First-principles data

Li4PbS3 [R-3m]; hybrid DFT (HSE06); computed least direct gap 2.99 eV
NbI2Cl2 [Immm]; r²SCAN+rVV10; formation energy -1.0 eV/atom
Eu2IBrF2 [P4mm]; r²SCAN+U, with Eu²⁺ and U = 5 eV; band gap with the 4f electrons by r2SCAN+U 3.44 eV
Cs2(OH)2·H2O [Imm2]; r²SCAN+rVV10; net magnetic moment 0.0 μB/atom
LiGa2IBr6 [P2_1]; DD-RSH-CAM with spin-orbit coupling; computed band gap 6.0 eV
Sr2InSbO6 [P2_1/c]; DFT (r2SCAN); bulk modulus 153 GPa
caesium nitrate [Pmmn]; hybrid DFT (HSE06); computed least direct gap 5.23 eV
PrNiTeO6 [Pna21]; DFT (r2SCAN); volume 12 Å³/atom
Mn4Ni3As4 [P-43m]; DFT (r2SCAN); computed band gap 0.0 eV
Sc2ThS4 [C2/m]; DFT (r2SCAN); net magnetic moment 0.0 μB/atom
Li2CoS2 [I2_12_12_1]; DFT (r2SCAN); largest atomic moment 2.30 μB; magnetisation 0.00 T; lead of parallel spins over the best other order -79.2 meV per magnetic atom
Cs7Fe4Te8 [Cmm2]; DFT-PBE; volume 43 Å³/atom; vs lab value: Cs7Fe4Te8 (C2/c): volume 40.75 Å³/atom (diffraction)
Cs2Co2O5 [C2/m]; r²SCAN+U; density 4.97 g/cm³; energy above competing phases 138 meV/atom
CsCd4As3 [P4/mmm]; DFT-PBE; density 5.79 g/cm³; energy above competing phases -15 meV/atom; cohesive energy 1.84 eV/atom
Ti2AlSi [I4/mmm]; DFT-PBE; volume 15 Å³/atom
cobalt(III) phosphate [P3_121]; r²SCAN+U; density 3.15 g/cm³; energy above competing phases 56 meV/atom